* quartz (silica) (P3$_2$21, trigonal), +3.6% (0001) biaxial strain: GW (G0W0@PBEsol) calculated minimum direct energy gap 9.050 eV [observed: unstrained SiO2 (P42/mnm): optical gap = 8.75 eV (single crystal, 290 K, optical absorption threshold)]
* BaFCl (F$\bar{4}$3m, cubic): GW (G0W0@PBEsol) calculated minimum direct energy gap 8.594 eV